monoclinic Br1 Cl4 Cs2 I1 Th1 in Cm; DFT-HSE06; calculated min. direct gap: 5.358 eV
tetragonal ordered Ta2Si0.25Ge0.75 in P422; TM; enthalpy of formation: -0.48 eV atom⁻¹
orthorhombic Ag4 Si1 in Cmmm; PET-MAD-S 1.6 (machine-learned potential); bulk modulus B: 85 GPa
tetragonal Ga1 Ti1 Zn1 Zr1 in I-4m2; DFT-PBEsol; cell volume per atom: 16.5 Å^3/atom
tetragonal Al1 B1 S4 Zn1 in I-4; PET-OMAD-S (machine-learned potential) (remark: without LO-TO splitting); ω_max(Γ): 658 cm-1
HgSe in P3221, -1.5% uniaxial strain along [1-100]; SevenNet-l3i5 (machine-learned potential); wavenumber of the lowest-lying optical phonon at the Brillouin zone centre (negative if imaginary): 18.92 cm-1
orthorhombic Cr2 Mn1 in Cmcm, +0.8% (010) biaxial strain; DFT-r2SCAN; longest Mn bond length in the first coordination shell: 2.830 Å; strain perpendicular to the (010) plane: -0.674 %
monoclinic ordered Nb0.5Ta0.5Al3 in C2/m; DFT-HSE06 (remark: doubtful: it includes the strain energy of another functional's geometry); enthalpy of formation: -0.46 eV atom⁻¹
cubic Ag4 Pd1 Yb1 in F-43m, cell parameters taken from YbPdCu4; DFT-r2SCAN (remark: without LO-TO splitting); ω_max(Γ): 459 cm-1
orthorhombic Na2 Pt1 Se2 in Cmc21; DFT-r2SCAN; one-third of the trace of the high-frequency dielectric tensor: 6.589; polarization-averaged long-wavelength refractive index: 2.567
CuAu-I-type MnPd, -2.25% strain applied along the [110] axis; PET-OMat-S (machine-learned potential) (remark: doubtful: it relaxed to a cell whose proportions differ from the given one's by over 8%); highest Gamma-point phonon wavenumber of the calculated cell: 204.1 cm-1; E_strain: -0.373 meV per atom; uniaxial stress (tension positive): 0.561 GPa
cubic Br3 P1 Sr3 in Pm-3m; DFT (LDA); calculated min. direct gap: 1.303 eV
tetragonal Cd1 Hf5 in P4/mmm, -1% strain applied along the [100] axis; DFT-HSE06; calculated band gap: 0.00 eV
orthorhombic Cr1 Cu5 in Cmmm; optB88-vdW (remark: not the ground state); total magnetic moment per atom: 0.64 Bohr magnetons per atom
orthorhombic ordered Hf2Nb2Al0.5In0.5 in Cmmm; DFT-HSE06; enthalpy of formation: -0.16 eV atom⁻¹
tetragonal Ge1 O2 in I41/amd; PET-MAD-S 1.6 (machine-learned potential); average lattice thermal conductivity at 300 K: 34.24 W/m·K; 300 K lattice thermal conductivity (LTC) transverse to the c axis: 34.55 W/m·K; c-axis component of the lattice thermal conductivity tensor at 300 K: 33.62 W/m·K; average κL at 300 K (isotopically pure): 35.36 W/m·K [measured: Ge1 O2 (P42/mnm): thermal conductivity = 52.9 W/(m K) (film, 1100 nm, along c, 300 K, time-domain thermoreflectance)]
tetragonal Al4 La1 in I4/mmm; PET-OMAD-S (machine-learned potential); enthalpy of formation: -0.25 eV atom⁻¹ [measured: Al4 La1 (phase not stated): formation enthalpy = -42.2 kcal/mol (298 K)]
In3GaP2Sb2 in Pmm2; PET-MAD-S 1.6 (machine-learned potential); wavenumber of the lowest-lying optical phonon at the Brillouin zone centre (negative if imaginary): 37.40 cm-1
rhombohedral Br6 Cu1 Hf1 Li1 in R3, sheared by +1.5% between the [1-100] and [0001] axes; DD-PBE0; calculated min. direct gap: 4.200 eV
orthorhombic Ge2 Mo1 Si2 Ti1 in Amm2, +2% strain along [001], no Poisson relaxation; SOGGA; mean density of states in a window of roughly ±0.2 eV centred on EF: 0.425 states/eV per atom; E_strain: 6.103 meV per atom; uniaxial stress (tension positive): 6.864 GPa
rock-salt TiC; DFT-r2SCAN; bulk resistivity at room temperature: 11.8 uOhm cm [measured: resistivity = 50 μΩ cm (293 K)]
Lu2Sn2O7 in C2/m; SevenNet-l3i5 (machine-learned potential) (remark: without LO-TO splitting); ω_max(Γ): 863 cm-1
tetragonal Cu1 Pt2 Ti1 in I4/mmm; EAM (force field); single-crystal elastic constant C44: 86.48 GPa; Voigt-Reuss-Hill Poisson ratio ν_VRH: 0.370; polycrystalline P-wave velocity: 4.446 km/s; S-wave velocity of the polycrystalline material: 2.016 km/s; Debye characteristic temperature from elastic data: 278.2 K
tetragonal Mo3 Ta2 in I4/mmm; r2SCAN+D3(BJ)+SOC; enthalpy of formation: -0.20 eV atom⁻¹
SrAuO2 in R-3m; r2SCAN+D3(BJ)-ATM; cell volume per atom: 19.7 Å^3/atom
trigonal Hf1 Mo1 N2 in P312; DFT-r2SCAN; volumetric mass density: 11.51 g/cm³; mean distance to the closest neighbouring atom: 2.224 Å; cell length a: 5.114 Å; cell parameter along the c axis: 5.777 Å; average distance from the Hf site to its 6 nearest neighbors: 2.243 Å
rhombohedral Bi1 Fe2 Na1 O6 in R3; DFT-PBEsol; bulk modulus B: 138 GPa
tetragonal ordered Ge0.25Si0.75O2 in P-4; DFT-HSE06; calculated min. direct gap: 7.132 eV
Ti3In2Al in P4/mmm, on the lattice of Sc3In2Al; DFT-r2SCAN (remark: doubtful); c-axis Drude plasma frequency: 1.874 eV
Cs2SeF2BrCl3 in Fmm2; DFT-PBEsol; enthalpy of formation: -1.57 eV atom⁻¹
cubic F6 Pt1 Rb2 in Fm-3m; DFT-HSE06; calculated min. direct gap: 5.023 eV
tetragonal F1 Gd1 O1 in P4/nmm; DFT-r2SCAN; cell volume per atom: 12.2 Å^3/atom